formula	symmetry	system	theory	remark	result	experiment
Cu3As2O8	No. 2	substitutional Mo on the As site, substitution level 1/4	r²SCAN	not the ground state; doubtful: two programs disagree under PBEsol	net magnetic moment of the simulation cell (spin only) 5 μ_B	-
Zr6AlC4	P21/m	-	HSE06	-	electronic density of states near the Fermi level (within about 0.4 eV) 0.284 states/eV per atom	-
B-tantalum pentoxide	-	-	optB86b-vdW	-	computed largest energy gap near the Fermi level 3.181 eV; computed energy separation between the highest filled and lowest empty states 3.181 eV	Ta2O5 (Amm2): band gap 4.0 eV (powder, diffuse reflectance)
FeRu3Zn12	No. 38	-	r²SCAN	doubtful	cell volume per atom 13.4 Å3/atom	-
Pb4CdS5	No. 87	-	PET-OMat-S (machine-learned potential)	-	wavenumber of the lowest-lying optical phonon at the Brillouin zone centre (negative if imaginary) -49.51 cm⁻¹	-
CaY2GaO	P4/mmm	-	mBEEF	-	cell volume per atom 21.1 Å3/atom	-
CuInHfSe4	No. 74	substitutional Cd on the Cu site, substitution level 1/4	SCAN+rVV10	-	computed largest energy gap near the Fermi level 0.267 eV; computed energy separation between the highest filled and lowest empty states 0.000 eV	-
Sc4CNSe2	No. 10	-	GGA-PBEsol	-	electronic density of states near the Fermi level (within about 0.4 eV) 0.274 states/eV per atom	-
Li3NdBi2	No. 164	-	PET-OMat-S (machine-learned potential)	-	cell volume per atom 23.9 Å3/atom	volume 23.26 Å³/atom (200 K, diffraction)
Zr2TaNbTe8	No. 164	neutral Zr-site vacancy, 36-atom cell, μi = μi(pure element)	BEEF-vdW	doubtful: it includes the strain energy of another functional's geometry	E_f 4.37 eV	-
Hf2RhAu3	No. 99	-	PET-OMat-S (machine-learned potential)	-	ΔEf -0.70 eV atom⁻¹	-
WAl5	No. 182	substitutional Zn on the Al site (site 1 of 3), substitution level 1/40	PET-OMat-S (machine-learned potential)	-	substitutional energy 0.60 eV	-
In6GaB3P4As6	C2	-	MACE-MPA-0 (machine-learned potential)	-	cell volume per atom 22.6 Å3/atom	-
SrLa2InN	No. 10	substitutional Pb on the In site, substitution level 1/6	GGA-PBEsol	-	electronic density of states near the Fermi level (within about 0.4 eV) 0.556 states/eV per atom	-
mercury telluride	No. 154	substitutional Mn on the Hg site, substitution level 1/12	r²SCAN	-	computed largest energy gap near the Fermi level 0.782 eV; computed energy separation between the highest filled and lowest empty states 0.782 eV	undoped HgTe (F-43m): band gap 0 eV (a semimetal, at an unstated temperature)
Y2NBi	P4/nmm	-	GGA-PBEsol	-	bulk modulus B 77 GPa	-
Ca2HfPt7P3	No. 119	neutral Pt-site vacancy (site 4 of 4), simulation box of 26 atoms	GGA-PBEsol	-	electronic density of states near the Fermi level (within about 0.4 eV) 0.328 states/eV per atom	-
La3RhAl3Sn2	No. 157	substitutional In on the Sn site, substitution level 1/6	r²SCAN	-	electronic density of states near the Fermi level (within about 0.4 eV) 0.442 states/eV per atom	-
BaCuCrAs2	I-4m2	-	PET-OMat-S (machine-learned potential)	without LO-TO splitting	maximum zone-center phonon frequency (no LO-TO splitting) 239 cm⁻¹	-
Nb3Al8	No. 12	-	GGA-PBEsol	-	electronic density of states near the Fermi level (within about 0.4 eV) 0.415 states/eV per atom	-
Mg4La3	No. 139	neutral La self-interstitial, La-rich case, periodic cell with 35 atoms	GGA-PBEsol	-	E_f 1.34 eV	-
ScNi5Al4	No. 123	substitutional Ag on the Ni site (14-fold site), substitution level 1/20	HSE06	-	substitutional energy 1.72 eV	-
Hf3TiP4	No. 156	-	GGA-PBEsol	-	C33 270.8 GPa; C44 145.8 GPa; isotropic Poisson ratio (VRH) 0.248; aggregate compressional wave velocity VP 5.637 km s⁻¹; transverse wave speed cT in a polycrystalline solid 3.265 km s⁻¹; Debye characteristic temperature from elastic data 420.4 K	-
Zr2NbSe6	-	substitutional I on the Se site (next to 1 Nb and 2 Zr) in a sheet, substitution level 1/18	PET-OMAD-S (machine-learned potential)	-	substitutional energy 0.18 eV	-
Mn6Co5Pt	No. 71	(001) surface, 12.1 Å thick layer	r²SCAN	-	electronic density of states near the Fermi level (within about 0.2 eV) 0.704 states/eV per atom; degree of spin polarisation around EF 46.74 %; largest local spin magnetic moment μ_spin 3.822 μ_B	-
NiZnGa	No. 131	substitutional Fe on the Ni site, doped with 12.5% iron	MS-PBEl	-	electronic density of states near the Fermi level (within about 0.4 eV) 0.379 states/eV per atom	-
CsRbNa2Cu2P2	Pm	-	HSE06	-	computed electronic band gap 1.43 eV	-
PtIn4	No. 125	(101) surface, 4.3 Å thick layer	r²SCAN	-	work function Φ 4.13 eV	-
SrGaF5	No. 15	substitutional S on the F site (site 3 of 3), substitution level 1/20	r²SCAN	-	average nearest-neighbor distance at the doped site 2.295 Å; change in average atomic volume -5.134 %	-
Fe4Al3	-	slab model of the (001) surface, around 10 Å thick, {100} surface in the parent cubic setting, substitutional Si on the outermost Al sites	r²SCAN	-	computed electronic band gap 0.00 eV	-
fergusonite lutetium niobate	No. 15	(010) surface, 16.2 Å thick layer	HSE06	-	mean nearest-neighbor separation 1.921 Å; height difference between the highest and lowest nuclei in the film 15.49 Å; separation of the closest pair of atoms 1.828 Å	-
SrLaSi4	I-4m2	Ta substituting for Sr, 1 in 9	r²SCAN	-	electronic density of states near the Fermi level (within about 0.4 eV) 0.338 states/eV per atom	-